compound & symmetry & system & theory & remark & result & measured \\
\hline
Hf2RhGa & #123 & - & LDA & doubtful: it includes the strain energy of another functional's geometry & heat of formation -0.6 eV/atom & - \\
H2GaBr5 & #1 & - & optB88-vdW & without LO-TO splitting & ω_max(Γ) 2297 cm⁻¹ & - \\
BSe & R-3m & on the lattice of BS & DD-r2SCANH & doubtful: a control may not isolate what it is meant to, or may not be quite as described & calculated lowest direct bandgap 4.580 eV & - \\
MgZnTe2 & #122 & (110)-plane biaxial strain: -1% & PET-OMAD-S (machine-learned potential) & without LO-TO splitting & ω_max(Γ) 257 cm⁻¹ & - \\
SrCO3 & R3m & -2.25% biaxial strain in the (11-20) plane, other dimensions held & MACE-MPA-0 (machine-learned potential) & - & E_strained − E_unstrained 5.476 meV/atom; average in-plane stress (σxx + σyy)/2 (tensile > 0) -3.020 GPa & - \\
SnGe3 & P-4m2 & +1% biaxial strain in the (001) plane & TPSS & - & average volume per atom 27 A^3/atom & - \\
Zr6PtSi2 & #189 & - & PBEsol & - & second-order elastic constant C33 177.6 GPa; second-order elastic constant C44 72.00 GPa; Voigt-Reuss-Hill Poisson ratio ν_VRH 0.304; isotropic aggregate VP 5.356 km s⁻¹; transverse acoustic velocity vT in polycrystalline form 2.844 km s⁻¹; Debye temperature derived from elastic moduli 351.9 K & - \\
ScAlN2 & Pmm2 & - & PET-OMat-S (machine-learned potential) & - & average volume per atom 10 A^3/atom & - \\
Pd5InAs & #123 & - & r2SCAN & - & phonon-limited basal-plane resistivity at room temperature 15.28 micro-ohm cm; e-ph resistivity at room temperature (I ∥ c) 9.982 micro-ohm cm; electron-phonon coupling constant λ 0.115; mean free path of electrons at room temperature 28.21 nm & - \\
Ag2GaBSe4 & I-4 & - & r2SCAN & - & calculated band gap 1.3 eV & - \\
In2CO & #115 & - & HSE06 & doubtful: it includes the strain energy of another functional's geometry & heat of formation -0.2 eV/atom & - \\
Hf2V3Co & #166 & +1% uniaxial strain parallel to [11-20] & HSEsol & - & average volume per atom 15 A^3/atom & - \\
Sr3Ca3Pt3Ag2Au & #5 & - & LDA & - & calculated band gap 0.0 eV & - \\
Y2ScRh3Ni6 & #12 & - & PET-OMat-S (machine-learned potential) & - & G_VRH 55.04 GPa; modulus of elasticity (Hill average) 145.6 GPa; maximum zone-centre vibrational frequency of the computational cell 259.0 cm⁻¹; mixing energy relative to ScRhNi2 and YRhNi2 in the P4/mmm structure 6.112 meV/atom; Voigt-Reuss-Hill Poisson ratio ν_VRH 0.322; isotropic aggregate VP 5.001 km s⁻¹ & - \\
Cu2CdGeTe4 & #121 & at p = 0.5 GPa & MACE-MPA-0+D3(BJ) (machine-learned potential) & - & average volume per atom 28 A^3/atom & - \\
Mg3ZnSe4 & #215 & - & AM05 & - & reciprocal of the direction-averaged inverse hole effective mass 0.433 m0; G_VRH 18.03 GPa; modulus of elasticity (Hill average) 48.25 GPa; second-order elastic constant C11 64.07 GPa; second-order elastic constant C12 42.46 GPa & - \\
GeSbS3 & #148 & in the GeSbSe3 lattice & rVV10 & - & frequency of the lowest Γ-point optical mode (negative values denote imaginary frequencies) 44.69 cm⁻¹ & - \\
Zr2Pd & #139 & in the Ti2Pd lattice & HSE06 & - & density of states within about 0.2 eV of the Fermi energy 0.362 states/eV per atom; ⟨vF⟩ 7.386 10⁵ m/s & - \\
Al6WO12 & R-3 & - & MACE-MPA-0 (machine-learned potential) & without LO-TO splitting & ω_max(Γ) 844 cm⁻¹ & - \\
BaSrZn3O5 & #38 & - & vdW-DF3-opt2 & - & density of states within about 0.2 eV of the Fermi energy 0.094 states/eV per atom & - \\
Na2CdGeSe4 & #82 & - & PBEsol & - & second-order elastic constant C33 20.86 GPa; second-order elastic constant C44 12.43 GPa; Voigt-Reuss-Hill Poisson ratio ν_VRH 0.391; isotropic aggregate VP 2.803 km s⁻¹; transverse acoustic velocity vT in polycrystalline form 1.186 km s⁻¹; Debye temperature derived from elastic moduli 131.3 K & - \\
L10 AuCu & - & +2% uniaxial strain parallel to [110] & r2SCAN & - & unit-cell parameter a 2.903 Å; lattice parameter c 3.442 Å; theoretical density 14.92 g/cc; mean nearest-neighbor separation 2.674 Å; distance from gold to the closest atom in its first coordination shell 2.674 Å; maximum distance from Au to its first-shell neighbors 2.903 Å & unstrained AuCu (tetra-auricupride, P4/mmm): density 15.03 g/cm³; unstrained AuCu (P4/mmm): a = 2.8, c = 3.67 Å (X-ray diffraction) \\
Pb2HfZrO6 & P1 & - & SevenNet-0 (machine-learned potential) & - & heat of formation -2.5 eV/atom & - \\
Hg4OTe3 & #156 & - & r2SCAN & - & density of states within about 0.2 eV of the Fermi energy 0.119 states/eV per atom & - \\
MgPtAgIn & #216 & in the MgPtCuIn lattice & PBEsol & - & frequency of the lowest Γ-point optical mode (negative values denote imaginary frequencies) 107.4 cm⁻¹; mean free path of electrons at room temperature 18.85 nm & - \\
Lu2PbBr2 & #166 & in the Lu2PbCl2 lattice & rVV10 & - & frequency of the lowest Γ-point optical mode (negative values denote imaginary frequencies) 72.30 cm⁻¹ & - \\
NaSr2NSe & P4/mmm & - & HSE06 & - & calculated lowest direct bandgap 0.880 eV; median optical transition energy E_med 5.464 eV & - \\
CsZn2BO3Cl2 & #155 & (0001)-plane biaxial strain: -0.5% & PBEsol & without LO-TO splitting & ω_max(Γ) 1252 cm⁻¹ & - \\
LaNi4In & F-43m & - & r2SCAN & without LO-TO splitting & ω_max(Γ) 253 cm⁻¹ & - \\
Sc2InN3 & #71 & at p = 5 GPa & B3PW91 & - & calculated lowest direct bandgap 3.221 eV & - \\
LiCd2GaS4 & I-42m & - & PET-OMat-S (machine-learned potential) & - & frequency of the lowest Γ-point optical mode (negative values denote imaginary frequencies) 65.86 cm⁻¹ & - \\
body-centered cubic niobium metal & - & -0.75% uniaxial strain parallel to [001] & r2SCAN & - & theoretical density 8.588 g/cc; mean nearest-neighbor separation 2.858 Å; distance from niobium to the closest atom in its first coordination shell 2.858 Å; maximum distance from Nb to its first-shell neighbors 2.858 Å; mean strain normal to the load axis 0.268 % & unstrained Nb (bc cubic, Im-3m): density 8.57 g/cm³ (293 K) \\